Calculations on ordered Mn$_3$In$_{0.5}$Ga$_{0.5}$C [Fm$\bar{3}$m] with HSE06 yield a net magnetic moment of 2.38 μB/atom.
With r2SCAN, we obtain for Ga$_4$CO$_4$ [I$\bar{4}$] (+0.5% uniaxial strain along [110]) a volume of 12.9 Å³/atom.
With PBEsol, we obtain for MnNiAl2 [Cmmm] a density of states within about 0.4 eV of the Fermi level of 0.490 states/eV per atom, a spin polarisation near the Fermi level of -24.09 %, a highest zone-centre vibration of the computed cell of 360.4 cm⁻¹ and a largest spin moment on one atom of 2.125 μB.
With LDA, we obtain for BaRh$_2$Sb$_2$ [I4/mmm] (remark: doubtful: it includes the strain energy of another functional's geometry) a formation energy of -0.66 eV/atom.
Calculations on SrZnO2 [R-3m] with HSE06 yield a theoretical smallest direct gap of 4.419 eV. In the lab, SrZnO2 (Pnma) shows a band gap of 3.95 eV (nanostructure, optical absorption edge).
With HISS, we obtain for RuNi$_2$Si$_3$ [P4/mmm] (on the lattice of RuNi2Ga3) a density of states within about 0.2 eV of the Fermi level of 0.177 states/eV per atom.
With LDA, we obtain for NaGaO$_2$ [I$\bar{4}$2d] a theoretical band gap of 2.80 eV.
Calculations on ordered GaSe$_{0.5}$S$_{0.5}$ [P3m1] (+1.5% uniaxial strain along [1-100]) with r2SCAN+D3(BJ) yield a lattice constant a of 3.706 Å, a lattice constant c of 15.73 Å, a density of 4.488 g/cm³, a mean distance to the nearest neighbour of 2.394 Å, a shortest distance from Ga to its first shell of neighbours of 2.355 Å and a longest distance from Ga to its first shell of neighbours of 2.443 Å.
With PBEsol, we obtain for Au$_3$Tl$_2$InO$_6$ [C2/m] an elastic Debye temperature of 203.7 K.
Calculations on GaAlB2N4 [Cm] (-2.4% biaxial strain in the (100) plane) with r2SCAN yield an energy relative to the unstrained cell of 19.77 meV/atom and a mean in-plane stress, positive in tension of -16.04 GPa.
Calculations on NbWSbP [Imm2] with LDA yield a volume of 17.3 Å³/atom.
Calculations on SiGe [P63/mmc] with PBEsol yield a volume of 17.6 Å³/atom.
With r2SCAN, we obtain for Li5AuO4 [C2/m] a lattice constant a of 4.690 Å, a lattice constant b of 9.443 Å, a lattice constant c of 4.686 Å, a density of 4.846 g/cm³, a mean distance to the nearest neighbour of 1.951 Å and a β of the conventional cell of 102.5 °.
With PBEsol, we obtain for CdB$_2$PbO$_6$ [R$\bar{3}$] (+2.4% biaxial strain in the (10-10) plane, other dimensions held) an energy relative to the unstrained cell of 10.42 meV/atom and a mean in-plane stress, positive in tension of 5.769 GPa.
Calculations on MgCd$_2$Be$_2$Te$_5$ [I$\bar{4}$m2] with r2SCAN yield a lattice constant a of 4.318 Å, a lattice constant c of 31.69 Å, a density of 5.088 g/cm³, a mean distance to the nearest neighbour of 2.648 Å, a shortest distance from Mg to its first shell of neighbours of 2.759 Å and a longest distance from Mg to its first shell of neighbours of 2.759 Å.
Calculations on Cu2IrMg [P4/mmm] with HSE06 yield a theoretical band gap of 0.00 eV.
With r2SCAN, we obtain for RhPdZnGa [P4mm] a volume of 13.7 Å³/atom.
Calculations on TaW$_3$ [P4/nmm] with LDA yield a formation energy of -0.11 eV/atom.
Calculations on Sr$_2$AgP [R$\bar{3}$m] with LAK (remark: doubtful) yield a hole mass (harmonic mean over directions) of 2.548 m_e.
Calculations on ScHfNO$_2$ [I2$_1$2$_1$2$_1$] with r2SCAN yield a formation energy of -3.06 eV/atom.
Calculations on ordered Mg$_{0.5}$Zn$_{0.5}$PtO$_3$ [R3] with PBEsol yield a volume of 10.5 Å³/atom.
With r2SCAN, we obtain for CrMn$_2$Ni [Fm$\bar{3}$m] (+3.6% biaxial strain in the (001) plane) a lowest optical phonon at the zone centre (negative if imaginary) of 143.6 cm⁻¹.
Calculations on Hg2Zn3S2Te3 [R3m] with PET-MAD-S 1.6 (machine-learned potential) yield a formation energy of -0.46 eV/atom.
Calculations on Nb$_3$C [Cmcm] (on the lattice of V3C) with PBEsol yield an electron-phonon coupling constant λ of 0.553 and an electrons' mean free path at 300 K of 6.049 nm.
With PBEsol, we obtain for ordered In$_{0.5}$Ga$_{0.25}$Al$_{0.25}$P [Cm] (-1.2% biaxial strain in the (100) plane) a volume of 22.4 Å³/atom.
Calculations on CoAl2 [Cmcm] with PET-OMat-S (machine-learned potential) yield a volume of 13.0 Å³/atom.
With r2SCAN, we obtain for MoCr7 [I4/mmm] (-1% biaxial strain in the (001) plane) a density of states within about 0.2 eV of the Fermi level of 0.618 states/eV per atom, an energy relative to the unstrained cell of 4.348 meV/atom and a mean in-plane stress, positive in tension of -5.918 GPa.
Calculations on Hf3In [Pm-3n] (on the lattice of Ta3In) with PBEsol yield a density of states within about 0.2 eV of the Fermi level of 0.848 states/eV per atom.
Calculations on YNi [Cmcm] with PBEsol (remark: without LO-TO splitting) yield a highest zone-center phonon frequency of 187 cm-1.
With LDA, we obtain for MgZn$_2$S$_3$ [Immm] a formation energy of -0.93 eV/atom.
Calculations on In$_3$P$_2$Sb [P3m1] (on the lattice of In3P2As) with HSE06 yield a theoretical band gap of 0.27 eV.
With r2SCAN, we obtain for In$_2$GaPAs$_2$ [P3m1] a volume of 25.7 Å³/atom.